Within r²SCAN, orthorhombic WTaNbMo3 [Cmm2, no. 35] is found to have a volume of 16.4 Å³/atom. Within GFN1-xTB (tight binding), monoclinic SnSi6C3 [Cm, no. 8] (P = 3 GPa) is found to have a volume of 14.0 Å³/atom. Within PBEsol, orthorhombic potassium niobium oxide [Amm2, no. 38] is found to have a volume of 12.8 Å³/atom. When it is measured, the volume is 12.94 Å³/atom (diffraction). rhombohedral Fe5NiO8 [R-3m, no. 166] (ε_biax = -0.75% in the (10-10) plane) was studied in PBE (remark: not the ground state; doubtful), where its volume equals 9.8 Å³/atom. tetragonal NaAlTe2 [I4/mcm, no. 140] ([100] axis strained uniaxially by +4.5%) was studied in PBE+D4, where its volume equals 28.1 Å³/atom. monoclinic SrBiO3 was studied in PBEsol, where its volume equals 15.4 Å³/atom. In the lab, SrBiO3 (P21/c) shows a volume of 15.38 Å³/atom (diffraction). Within MACE-MPA-0 (machine-learned potential), orthorhombic WSeO6 [Pmma, no. 51] (remark: doubtful: it relaxed to a cell whose proportions differ from the given one's by over 8%) is found to have a volume of 14.1 Å³/atom. Within PET-OMAD-S (machine-learned potential), tetragonal Sn2Pb2Se3Te [P4/mmm, no. 123] is found to have a volume of 28.8 Å³/atom. Within PBE, hexagonal Cs3NbAl2Si3 [P-62m, no. 189] is found to have a volume of 34.2 Å³/atom. Within PET-MAD-S 1.6 (machine-learned potential), GeBi2SeTe3 [Imm2] is found to have a volume of 33.4 Å³/atom. Within PBE, monoclinic TiO [C2/m] is found to have a volume of 10.9 Å³/atom. As measured, it has a volume of 10.80 Å³/atom (diffraction). Within MACE-MPA-0 (machine-learned potential), monoclinic In5GaSb6 [C2/m, no. 12] is found to have a volume of 27.8 Å³/atom.